LaCuOS [P4/nmm] was studied in DFT (PBE), where its static dielectric constant equals 24.7.
Zr2N2O [I4/mmm] (at 1.5 GPa) was studied in DFT-LDA, where its minimum optical phonon frequency ω_min at the Γ point (imaginary modes negative) equals 144.2 cm-1.
Within DFT (PBEsol), GaAlNAs [P3m1] (remark: doubtful: differences from other cells or methods may come from unequal k-meshes, smearings or other settings) is found to have a minimum optical phonon frequency ω_min at the Γ point (imaginary modes negative) of 90.26 cm-1.
Within optB88-vdW, YOI [P4/nmm] is found to have a CBM effective mass of 1.55 m_e.
Within DFT (PBE), VNbS4 [Cmmm] (at 2 GPa) is found to have a mean density of states in a window of roughly ±0.2 eV centred on E_F of 0.640 states/eV per atom.
Ni was studied in r2SCAN meta-GGA, where its elastic stiffness c12 equals 182.2 GPa, its elastic stiffness c44 equals 146.5 GPa, its maximum spin magnetic moment on a single atom equals 0.721 Bohr magnetons, its Poisson's ratio (Hill) equals 0.296, its longitudinal acoustic velocity (polycrystalline average) equals 6.312 km s⁻¹ and its transverse elastic wave velocity in the polycrystal equals 3.396 km s⁻¹. In experiments on Ni (Fm-3m), the C12 is 154.9 GPa (single crystal, 300 K), the C44 is 131.7 GPa (0 K), the ordered moment is 0.62 μB (for Ni, neutron scattering), the Poisson's ratio is 0.31 (293 K), the longitudinal speed of sound is 5700 m/s, or 5.7 km/s (293 K) and the transverse speed of sound is 3 km/s (polycrystal, 295 K).
LaOBiTe2 [P4/nmm] was studied in r2SCAN+rVV10, where its heat of formation equals -1.74 eV/atom.
Within PBE0, BC2N [P2221] (-0.8% biaxial strain in the (010) plane) (remark: doubtful: it includes the strain energy of another functional's geometry) is found to have a ΔE vs. the undeformed cell of 0.458 meV atom⁻¹.
Within LDA (VWN), Pd (at 5 GPa) is found to have a mean density of states in a window of roughly ±0.2 eV centred on E_F of 2.067 states/eV per atom, an avg. Fermi velocity v_F of 3.104 10⁵ m/s, a Drude plasma energy ħω_p averaged over directions of 7.683 eV and a directionally averaged resistivity–mean free path product of 3.941 10⁻¹⁶ Ω m². Experiment gives Pd (Fm-3m) at ambient pressure a plasma energy of 5.67 eV (from infrared Drude fit, optical).
Within r2SCAN meta-GGA, GaTe [P63/mmc] (remark: doubtful: it includes the strain energy of another functional's geometry) is found to have an E − E(P-6m2) of 254.0 meV atom⁻¹.
Within DFT (PBE), PbAs2Sb2O9 [I4/mmm] (at 10 GPa) (remark: doubtful) is found to have a mean density of states in a window of roughly ±0.4 eV centred on E_F of 0.086 states/eV per atom.
Within AM05, Ca2ZrTiO6 [P4/mmm] is found to have a computed bandgap of 1.63 eV.